First-principles data

Compound & Symmetry & System & Method & Remark & Result & measured \\
\hline
Pb$_{4}$SSe$_{3}$ & Pmm2, no. 25 & started as Pmm2 & r²SCAN+rVV10 & doubtful & electron effective mass 0.16 electron masses & - \\
AuBiTe2 & P3m1 & - & GGA-PBEsol & - & density 7.741 g/cm³; mean distance to the nearest neighbour 2.802 Å; lattice constant a 4.582 Å; lattice constant c 7.800 Å; mean distance from the Te site to its first shell of neighbours 2.865 Å & - \\
TiTaNbRu$_{3}$ & Pmm2, no. 25 & at 8 GPa & RPBE & - & density of states within about 0.4 eV of the Fermi level 0.778 states/eV per atom & - \\
LaPt$_{2}$Si & R$\bar{3}$m, no. 166 & - & GGA-PBE & - & volume 21 Å³ per atom & - \\
BaMg$_{2}$Bi$_{2}$ & P$\bar{3}$m1, no. 164 & - & MACE-MPA-0 (machine-learned potential) & - & volume 35 Å³ per atom & volume 33.63 Å³/atom (diffraction) \\
PbCaHf2O6 & P4/mmm & - & GGA-PBEsol & doubtful & hole mass (harmonic mean over directions) 0.518 m_e & - \\
Au$_{2}$O$_{3}$F & R$\bar{3}$m, no. 166 & - & GGA-PBEsol & - & computed band gap 0.0 eV & - \\
PtNi$_{3}$Si$_{4}$ & Pm, no. 6 & at 7.5 GPa & GGA-PBE & - & computed band gap 0.0 eV & - \\
Mo$_{3}$Fe$_{3}$Ga$_{2}$C$_{2}$ & P$\bar{4}$m2, no. 115 & - & r2SCAN meta-GGA & - & magnetic moment 0.6 μB per atom & - \\
HfGe$_{2}$NbO$_{8}$ & Pmm2, no. 25 & - & PBE+D3(BJ) & - & computed band gap 0.0 eV & - \\
Sr2MgWS6 & I4/m & - & PET-OMAD-S (machine-learned potential) & - & lowest optical phonon at the zone centre (negative if imaginary) -43.17 cm⁻¹ & - \\
B3 aluminum phosphide & - & - & GGA-PBE & - & volume 21 Å³ per atom & - \\
YLaSiGeO$_{7}$ & P1, no. 1 & - & HSE06 hybrid DFT & - & computed smallest direct gap 6.147 eV & - \\
Mg$_{4}$Sn$_{2}$SiGeO$_{12}$ & R3, no. 146 & - & GGA-PBE & - & electron effective mass 0.34 electron masses & - \\
NiSi (nickel monosilicide) & Cmmm, no. 65 & - & GGA-PBE & - & formation energy -0.2 eV per atom & NiSi (Pnma): formation enthalpy -89.6 kJ/mol, or -0.464 eV/atom (298 K) \\
Mg2Zn3O5 & Imm2 & -0.75% biaxial strain in the (001) plane & GGA-PBEsol & doubtful & hole mass (harmonic mean over directions) 0.765 m_e & - \\